{"compound": "trigonal Sr2MgS3", "space_group": "#164", "method": "r2SCAN", "volume [Å³/atom]": 24.0}
{"compound": "Zr3Sn", "space_group": "Cmcm", "method": "r2SCAN", "volume [Å³/atom]": 22.3, "observed": "Zr3Sn (Pm-3n): volume = 22.31 Å³/atom (diffraction)"}
{"compound": "O", "space_group": "Cmcm", "system": "started as P-1", "method": "HSE06+D3(BJ)", "remark": "doubtful: it relaxed to a cell whose proportions differ from the given one's by over 8%", "calculated band gap [eV]": 2.33}
{"compound": "cubic Nb6GeSb", "space_group": "#200", "method": "MACE-MPA-0 (machine-learned potential)", "volume [Å³/atom]": 18.1}
{"compound": "orthorhombic NiAg8In5", "space_group": "#38", "system": "(001) biaxial strain, ε = -1.5%", "method": "PET-OMAD-S (machine-learned potential)", "energy relative to the unstrained cell [meV/atom]": 3.028, "mean in-plane stress, positive in tension [GPa]": -1.911}
{"compound": "tetragonal NpAsTe", "space_group": "#129", "system": "+3% [001] uniaxial strain, lateral dimensions fixed", "method": "r2SCAN", "net moment [μB/atom]": 1.19}
{"compound": "tetragonal PdCu2Ag", "space_group": "#123", "method": "HSE06", "calculated band gap [eV]": 0.00}
{"compound": "rhombohedral Ti3Ag3Co2", "space_group": "#166", "method": "SevenNet-l3i5 (machine-learned potential)", "shear modulus (Hill average) [GPa]": 37.59, "Young's modulus (Hill average) [GPa]": 103.7, "elastic constant C11 [GPa]": 220.0, "elastic constant C12 [GPa]": 135.7, "elastic constant C13 [GPa]": 88.28, "elastic constant C33 [GPa]": 226.1}
{"compound": "orthorhombic Cu2ZrSe2Te", "space_group": "#44", "method": "LDA", "remark": "doubtful: it includes the strain energy of another functional's geometry", "energy of formation [eV/atom]": -0.45}
{"compound": "tetragonal Ta3NbMo2", "space_group": "#139", "system": "I4/mmm ordering, 56% unlike pairs", "method": "PET-OMAD-S (machine-learned potential)", "volume [Å³/atom]": 16.7}
{"compound": "monoclinic TaSnS3Se", "space_group": "#6", "method": "HSE06", "density of states within about 0.2 eV of the Fermi level [states/eV per atom]": 0.289}
{"compound": "tetragonal MnOF", "space_group": "#92", "method": "r2SCAN", "remark": "not the ground state", "density [g/cm³]": 4.665, "mean distance to the nearest neighbour [Å]": 1.914, "lattice constant a [Å]": 4.559, "lattice constant c [Å]": 6.160, "mean distance from the Mn site to its 6 nearest neighbours [Å]": 1.994}
{"compound": "cubic LiAg3HfTe4", "space_group": "#215", "method": "PBEsol", "volume [Å³/atom]": 28.9}
{"compound": "tetragonal BeZnGe2N4", "space_group": "#82", "method": "DD-r²SCANH", "calculated band gap [eV]": 4.32}
{"compound": "rhombohedral Na2InBiI6", "space_group": "#146", "system": "(0001) biaxial strain, ε = -1%", "method": "PBEsol", "hole mass (harmonic mean over directions) [m_e]": 0.338, "energy relative to the unstrained cell [meV/atom]": 0.399, "mean in-plane stress, positive in tension [GPa]": -0.138}
{"compound": "rhombohedral Ge3Si13", "space_group": "#160", "system": "cell parameters taken from Sn3Si13", "method": "PBEsol", "mean electron mass [m_e]": 0.28}